When cubic CsPbBr3 in Pm-3m (-1% uniaxial strain along [110]) is calculated with DFT (PBEsol) (remark: without LO-TO splitting), the highest zone-center phonon is 96 cm⁻¹.
When Gd5Pb3Sn in P63/mcm is calculated with PBE+U, the lattice constant a is 9.590 Å and the lattice constant c is 6.677 Å.
We ran DFT (LDA) on AgAu2 in Immm (-3% biaxial strain in the (001) plane) and found that its density of states within about 0.2 eV of the Fermi level is 0.262 states/eV per atom, its mean Fermi velocity is 12.39 10⁵ m/s, its energy relative to the unstrained cell is 20.09 meV/atom and its mean in-plane stress, positive in tension is -6.230 GPa.
We ran DFT (PBEsol) on CdZnSSe in Pmm2 (at 1 GPa) and found that its longest distance from Se to its first shell of neighbours is 2.598 Å and its change in volume is -1.494 %.
As measured, BaFeF4 (Cmc21) has a volume of 15.33 Å³/atom (diffraction). We ran DFT (PBEsol) on the barium iron fluoride BaFeF₄ in Cmc2₁ and found that its volume is 15.0 Å³ per atom.
We ran DFT (PBEsol) on Li4Au2AgAl in R-3m and found that its volume is 14.3 Å³ per atom.
We ran DFT (LDA) on MgGeO₂ in P4mm and found that its volume is 14.1 Å³ per atom.
When the strontium lead zirconium oxide SrPbZr₂O₆ in Pmm2 (at 7.5 GPa) is calculated with DFT (PBE), the longest distance from Sr to its first shell of neighbours is 2.801 Å and the change in volume is -5.174 %.
When Al₄GeSiS₁₀ in Pmn2₁ (+1.6% biaxial strain in the (001) plane) is calculated with HSE06@PBE, the computed band gap is 2.85 eV.
Measurements on Zn3Sb2 (phase not stated) find a formation enthalpy of -30.5 kJ/mol (298 K). When Zn3Sb2 in Pn-3m is calculated with rVV10 (remark: doubtful: it includes the strain energy of another functional's geometry), the formation energy is 0.15 eV per atom.
We ran DFT (PBEsol) on In4GaAl2P7 in R3m (at 2 GPa) and found that its computed smallest direct gap is 0.921 eV.
We ran DFT (PBEsol) on cubic perovskite CsCdF₃ (remark: without LO-TO splitting) and found that its highest zone-center phonon is 381 cm⁻¹.